[HSE06 hybrid DFT] zinc-blende gallium nitride, at 8 GPa: atomic volume = 10.9 Å3/atom; vs experimental value: GaN (P63mc) at ambient pressure: volume = 11.52 Å³/atom (diffraction)
[mBEEF] orthorhombic PtAg5 (Cmmm): E_f = 0.02 eV per atom